{"formula": "β-tantalum", "sg": "P42/mnm, #136", "case": "-1% uniaxial deformation along [001]", "xc": "PBEsol", "theoretical bandgap [eV]": 0.00, "lab value": "unstrained Ta (Im-3m): band gap 0 eV (a metal, no gap)"}